DFT results

Compound	Symmetry	Case	Functional	Computed smallest direct gap [eV]	experiment
Li2AlGaI8	C2	-1.5% uniaxial strain along [001]	optB88-vdW	2.666	-
Mg2GeSiP4	I-4	-	GW (G₀W₀@HSE06)	2.408	-
PtCl3I	C2/m	+2.4% biaxial strain in the (001) plane	LC-ωPBE+SOC	6.047	-
Sn3S2Se4	P-3m1	(0001) plane strained biaxially by +4.5%, remaining dimensions unchanged	HSE12s	1.509	-
Zn3V2O8	P-1	-	GW (G₀W₀@HSE06)	5.375	Zn3V2O8 (Cmce): band gap 2.96 eV (powder, UV-vis absorption edge with integrating sphere)
K2CdSnS4	C2	-0.8% [010] uniaxial strain	RS-DDH	3.560	-
hexagonal gallium(III) sulfide	-	-	r2SCAN	2.308	Ga2S3 (Cc): band gap 2.8 eV
KAlS2	I-42d	cell parameters taken from KAlSe2	MN15-L	3.793	-
ScIn2AlN4	Amm2	at 15 GPa	MGGAC	2.209	-
Au3NbSe2Te2	Cmm2	-	GW (G₀W₀@r2SCAN)	1.817	-
Ga2PAs	P3m1	biaxially strained by +0.5% in the (0001) plane	HSE06	1.616	GaP0.5As0.5 (alloy, F-43m): smallest direct gap 2.04 eV (polycrystal, 1e+17 carriers per cm³, 300 K, electroreflectance)
Ga3Al2As5	Imm2	-	HSE06	1.921	Al0.40Ga0.60As (alloy, F-43m): band gap 1.92 eV (film, 296 K, band-edge photoluminescence peak energy, composition by AES)
CdZn3S4	P-4m2	cell parameters taken from CdZn3Se4	B3LYP	2.535	Cd0.25Zn0.75S (alloy, P63mc): band gap 3.2 eV (film, optical absorption)
Sr2ZnCdO2Se2	Cm	cell parameters taken from Sr2ZnCdO2Te2	HSE06	2.431	-
Ag2Al2STeSe2	C2	biaxially strained by +1% in the (001) plane	mBEEF	1.952	-
NBrCl	P-1	-	GW (G₀W₀@HSE06)	5.113	-